## NaCl-type BaS, +0.75% (111) biaxial strain
DFT (PBEsol) results
polycrystalline Poisson's ratio ν (Hill average): 0.260
speed of sound (longitudinal, polycrystalline): 4.256 km s⁻¹
transverse acoustic velocity v_T in polycrystalline form: 2.424 km s⁻¹
elastic-constant Debye temperature T_D: 252.3 K

## rock-salt ScSb in Fm-3m
DFT (PBEsol) results
polycrystalline Poisson's ratio ν (Hill average): 0.277
speed of sound (longitudinal, polycrystalline): 4.649 km s⁻¹
transverse acoustic velocity v_T in polycrystalline form: 2.583 km s⁻¹
elastic-constant Debye temperature T_D: 294.8 K

## alpha-AlF₃
DFT (PBEsol) results
remark: doubtful
polycrystalline Poisson's ratio ν (Hill average): -0.009

## NaCl-type SrS, +1.5% (001) biaxial strain
DFT (PBEsol) results
polycrystalline Poisson's ratio ν (Hill average): 0.220
speed of sound (longitudinal, polycrystalline): 5.007 km s⁻¹
transverse acoustic velocity v_T in polycrystalline form: 3.002 km s⁻¹
elastic-constant Debye temperature T_D: 328.5 K

## zinc-blende CdTe, -2.4% (001) biaxial strain
DFT (PBEsol) results
polycrystalline Poisson's ratio ν (Hill average): 0.362
speed of sound (longitudinal, polycrystalline): 3.252 km s⁻¹
transverse acoustic velocity v_T in polycrystalline form: 1.513 km s⁻¹
elastic-constant Debye temperature T_D: 157.1 K
experiment: unstrained CdTe (sphalerite, F-43m): Debye temperature = 158 K (best fit to thermal property data); unstrained CdTe (zincblende, F-43m): Poisson's ratio = 0.41, longitudinal speed of sound = 3.35 km/s, transverse speed of sound = 1.7 km/s (300 K)

## cubic GaSb, at 8 GPa
DFT (PBEsol) results
polycrystalline Poisson's ratio ν (Hill average): 0.330
speed of sound (longitudinal, polycrystalline): 4.590 km s⁻¹
transverse acoustic velocity v_T in polycrystalline form: 2.313 km s⁻¹
elastic-constant Debye temperature T_D: 262.9 K
experiment: GaSb (F-43m) at ambient pressure: Poisson's ratio = 0.248 (isotropic average of measured elastic constants), longitudinal speed of sound = 4.3 km/s, transverse speed of sound = 2.52 km/s, Debye temperature = 266 K (referred to 0 K)

## full-Heusler AlFe₂Nb
DFT (PBEsol) results
polycrystalline Poisson's ratio ν (Hill average): 0.253
speed of sound (longitudinal, polycrystalline): 7.296 km s⁻¹
transverse acoustic velocity v_T in polycrystalline form: 4.197 km s⁻¹
elastic-constant Debye temperature T_D: 597.9 K

## 3C-SiC in F-43m, at 20 GPa
DFT (PBEsol) results
polycrystalline Poisson's ratio ν (Hill average): 0.222
speed of sound (longitudinal, polycrystalline): 12.71 km s⁻¹
transverse acoustic velocity v_T in polycrystalline form: 7.599 km s⁻¹
elastic-constant Debye temperature T_D: 1180 K
experiment: SiC (3C, F-43m) at ambient pressure: Debye temperature = 1200 K; SiC (cubic, F-43m) at ambient pressure: longitudinal speed of sound = 11.2 km/s; SiC (phase not stated) at ambient pressure: transverse speed of sound = 7.52 km/s (ceramic, 293 K, sintered); SiC (β, F-43m) at ambient pressure: Poisson's ratio = 0.19

## InB3N4 in P-43m
DFT (PBEsol) results
polycrystalline Poisson's ratio ν (Hill average): 0.271
Vickers hardness (empirical model): 22.70 GPa
speed of sound (longitudinal, polycrystalline): 9.498 km s⁻¹
transverse acoustic velocity v_T in polycrystalline form: 5.327 km s⁻¹
elastic-constant Debye temperature T_D: 883.8 K

## zinc-blende AlAs in F-43m, #216, at 8 GPa
DFT (PBEsol) results
polycrystalline Poisson's ratio ν (Hill average): 0.329
speed of sound (longitudinal, polycrystalline): 6.233 km s⁻¹
transverse acoustic velocity v_T in polycrystalline form: 3.148 km s⁻¹
elastic-constant Debye temperature T_D: 381.9 K
experiment: AlAs (F-43m) at ambient pressure: Poisson's ratio = 0.27, longitudinal speed of sound = 5.7 km/s (approximate, derived from GaAs/AlAs superlattice line frequencies with elastic model, along growth axis, Raman folded acoustic phonons); AlAs (sphalerite, F-43m) at ambient pressure: Debye temperature = 417 K

## cubic BaCl₂ in Fm-3m, #225
DFT-LDA results
polycrystalline Poisson's ratio ν (Hill average): 0.344
speed of sound (longitudinal, polycrystalline): 3.889 km s⁻¹
transverse acoustic velocity v_T in polycrystalline form: 1.899 km s⁻¹
elastic-constant Debye temperature T_D: 203.2 K

## vacancy-ordered double perovskite WRb₂Cl₆
DFT (PBEsol) results
polycrystalline Poisson's ratio ν (Hill average): 0.278
speed of sound (longitudinal, polycrystalline): 2.524 km s⁻¹
transverse acoustic velocity v_T in polycrystalline form: 1.400 km s⁻¹
elastic-constant Debye temperature T_D: 155.7 K

## cubic Laves phase Ir₂La
DFT (PBEsol) results
polycrystalline Poisson's ratio ν (Hill average): 0.334
speed of sound (longitudinal, polycrystalline): 4.342 km s⁻¹
transverse acoustic velocity v_T in polycrystalline form: 2.166 km s⁻¹
elastic-constant Debye temperature T_D: 273.2 K

## ZnMg₃O₄ in Pm-3m, #221
DFT (PBEsol) results
polycrystalline Poisson's ratio ν (Hill average): 0.228
speed of sound (longitudinal, polycrystalline): 8.394 km s⁻¹
transverse acoustic velocity v_T in polycrystalline form: 4.982 km s⁻¹
elastic-constant Debye temperature T_D: 776.7 K

## zinc-blende ZnSe in F-43m, #216, at 0.5 GPa
DFT (PBEsol) results
polycrystalline Poisson's ratio ν (Hill average): 0.316
speed of sound (longitudinal, polycrystalline): 4.435 km s⁻¹
transverse acoustic velocity v_T in polycrystalline form: 2.303 km s⁻¹
elastic-constant Debye temperature T_D: 273.2 K
experiment: ZnSe (F-43m) at ambient pressure: longitudinal speed of sound = 4.37 km/s, transverse speed of sound = 2.46 km/s, Debye temperature = 270 K (calorimetric, T to 0 limit, from fit to heat capacity data); ZnSe (sphalerite, F-43m) at ambient pressure: Poisson's ratio = 0.28 (CVD material)

## rock-salt CaS
DFT (PBE) results
polycrystalline Poisson's ratio ν (Hill average): 0.220
speed of sound (longitudinal, polycrystalline): 6.532 km s⁻¹
transverse acoustic velocity v_T in polycrystalline form: 3.913 km s⁻¹
elastic-constant Debye temperature T_D: 450.9 K

## PbCl₂ in Fm-3m, #225
DFT (PBE) results
polycrystalline Poisson's ratio ν (Hill average): 0.364
speed of sound (longitudinal, polycrystalline): 3.154 km s⁻¹
transverse acoustic velocity v_T in polycrystalline form: 1.456 km s⁻¹
elastic-constant Debye temperature T_D: 158.4 K
experiment: PbCl2 (orthorhombic, Pnma): Poisson's ratio = 0.342 (single crystal, 298 K, isotropic Hill average from single-crystal elastic constants, Brillouin scattering), longitudinal speed of sound = 2.698 km/s (single crystal, 298 K, isotropic Hill average from single-crystal elastic constants, Brillouin scattering), transverse speed of sound = 1.323 km/s (single crystal, 298 K, isotropic Hill average from single-crystal elastic constants, Brillouin scattering), Debye temperature = 148.7 K (single crystal, 298 K, from elastic constants, isotropic Hill average from single-crystal elastic constants, Brillouin scattering)

## Cr3Si-type AuV₃
DFT (PBEsol) results
polycrystalline Poisson's ratio ν (Hill average): 0.339
speed of sound (longitudinal, polycrystalline): 5.466 km s⁻¹
transverse acoustic velocity v_T in polycrystalline form: 2.696 km s⁻¹
elastic-constant Debye temperature T_D: 375.1 K

## antifluorite K₂S, at 4 GPa
DFT (PBEsol) results
polycrystalline Poisson's ratio ν (Hill average): 0.383
speed of sound (longitudinal, polycrystalline): 4.798 km s⁻¹
transverse acoustic velocity v_T in polycrystalline form: 2.093 km s⁻¹
elastic-constant Debye temperature T_D: 231.0 K

## A15 W₃Si
DFT (PBEsol) results
polycrystalline Poisson's ratio ν (Hill average): 0.285
speed of sound (longitudinal, polycrystalline): 5.527 km s⁻¹
transverse acoustic velocity v_T in polycrystalline form: 3.029 km s⁻¹
elastic-constant Debye temperature T_D: 410.0 K

## c-BN
DFT (PBEsol) results
polycrystalline Poisson's ratio ν (Hill average): 0.123
Vickers hardness (empirical model): 58.85 GPa
speed of sound (longitudinal, polycrystalline): 16.07 km s⁻¹
transverse acoustic velocity v_T in polycrystalline form: 10.54 km s⁻¹
elastic-constant Debye temperature T_D: 1905 K
experiment: Poisson's ratio = 0.12 (single crystal, dense-aggregate value from single-crystal elastic constants), Vickers hardness = 5000 kgf/mm² (cubic), longitudinal speed of sound = 16420 m/s (zinc blende, average calculated from measured elastic moduli), transverse speed of sound = 10780 m/s (zincblende, orientational average, from measured elastic moduli), Debye temperature = 1700 K (zincblende, derived from infrared spectrum, infrared spectroscopy)

## cubic perovskite MgRbF₃ in Pm-3m, #221
PET-OMAD-S (machine-learned potential) results
polycrystalline Poisson's ratio ν (Hill average): 0.244
speed of sound (longitudinal, polycrystalline): 5.625 km s⁻¹
transverse acoustic velocity v_T in polycrystalline form: 3.275 km s⁻¹
elastic-constant Debye temperature T_D: 455.5 K

## NaCl-type RbBr
DFT (PBEsol) results
polycrystalline Poisson's ratio ν (Hill average): 0.286
speed of sound (longitudinal, polycrystalline): 2.603 km s⁻¹
transverse acoustic velocity v_T in polycrystalline form: 1.425 km s⁻¹
elastic-constant Debye temperature T_D: 138.2 K
experiment: Poisson's ratio = 0.298 (NaCl structure, polycrystal, 298 K, Voigt-Reuss-Hill average of single-crystal constants, from single-crystal elastic constants), longitudinal speed of sound = 2.58 km/s (298 K), transverse speed of sound = 1.403 km/s (isotropic speed), Debye temperature = 131 K (calorimetric, limit T to 0 K)

## B1 AgCl, initial symmetry P21/m
DFT (PBEsol) results
polycrystalline Poisson's ratio ν (Hill average): 0.435
speed of sound (longitudinal, polycrystalline): 3.387 km s⁻¹
transverse acoustic velocity v_T in polycrystalline form: 1.151 km s⁻¹
elastic-constant Debye temperature T_D: 143.1 K
experiment: Poisson's ratio = 0.41 (cerargyrite), longitudinal speed of sound = 3.132 km/s (rock salt, 293 K, Hill average of single-crystal constants, ultrasonic pulse), transverse speed of sound = 1.206 km/s (rock salt, 300 K, Hill average of single-crystal constants, ultrasonic pulse), Debye temperature = 183 K (298 K, calorimetric, room temperature fit)

## cubic CaF₂, at 4 GPa
DFT (PBEsol) results
polycrystalline Poisson's ratio ν (Hill average): 0.308
speed of sound (longitudinal, polycrystalline): 6.990 km s⁻¹
transverse acoustic velocity v_T in polycrystalline form: 3.680 km s⁻¹
elastic-constant Debye temperature T_D: 524.9 K
experiment: CaF2 (fluorite, Fm-3m) at ambient pressure: Poisson's ratio = 0.29, longitudinal speed of sound = 6.68 km/s (isotropic polycrystal average), transverse speed of sound = 3.62 km/s (isotropic polycrystalline average), Debye temperature = 479 K (calorimetric)

## NiTiGe half-Heusler
DFT (PBE) results
polycrystalline Poisson's ratio ν (Hill average): 0.260
speed of sound (longitudinal, polycrystalline): 6.258 km s⁻¹
transverse acoustic velocity v_T in polycrystalline form: 3.565 km s⁻¹
elastic-constant Debye temperature T_D: 476.6 K
hole effective mass m_h* harmonically averaged over directions: 0.876 m₀

## L12 TiPd₃
DFT (PBEsol) results
polycrystalline Poisson's ratio ν (Hill average): 0.289
speed of sound (longitudinal, polycrystalline): 5.718 km s⁻¹
transverse acoustic velocity v_T in polycrystalline form: 3.115 km s⁻¹
elastic-constant Debye temperature T_D: 424.7 K

## antifluorite Rb₂Se in Fm-3m, #225
DFT (PBEsol) results
polycrystalline Poisson's ratio ν (Hill average): 0.303
speed of sound (longitudinal, polycrystalline): 2.744 km s⁻¹
transverse acoustic velocity v_T in polycrystalline form: 1.459 km s⁻¹
elastic-constant Debye temperature T_D: 139.7 K

## AgI in F-43m, #216
DFT (PBEsol) results
polycrystalline Poisson's ratio ν (Hill average): 0.412
speed of sound (longitudinal, polycrystalline): 2.711 km s⁻¹
transverse acoustic velocity v_T in polycrystalline form: 1.050 km s⁻¹
elastic-constant Debye temperature T_D: 110.0 K
experiment: longitudinal speed of sound = 2.28 km/s (B3, polycrystal), transverse speed of sound = 0.86 km/s (B3, polycrystal), Debye temperature = 130 K (zinc-blende, approximate rounded value, literature scatter up to 20%); AgI (β, P63mc): Poisson's ratio = 0.4

## antifluorite Rb₂Te
PET-OMAD-S (machine-learned potential) results
polycrystalline Poisson's ratio ν (Hill average): 0.294
speed of sound (longitudinal, polycrystalline): 2.477 km s⁻¹
transverse acoustic velocity v_T in polycrystalline form: 1.339 km s⁻¹
elastic-constant Debye temperature T_D: 120.8 K

## TiSiO₄ in I-4m2, #119
DFT (PBE) results
polycrystalline Poisson's ratio ν (Hill average): 0.394
speed of sound (longitudinal, polycrystalline): 8.812 km s⁻¹
transverse acoustic velocity v_T in polycrystalline form: 3.693 km s⁻¹
elastic-constant Debye temperature T_D: 450.8 K

## zinc-blende InSb in F-43m
PET-OMAD-S (machine-learned potential) results
polycrystalline Poisson's ratio ν (Hill average): 0.293
speed of sound (longitudinal, polycrystalline): 3.749 km s⁻¹
transverse acoustic velocity v_T in polycrystalline form: 2.028 km s⁻¹
elastic-constant Debye temperature T_D: 206.7 K
experiment: Poisson's ratio = 0.298 (isotropic average of measured elastic constants), longitudinal speed of sound = 3.4 km/s, transverse speed of sound = 1.91 km/s (293 K), Debye temperature = 200 K (zincblende, 0 K)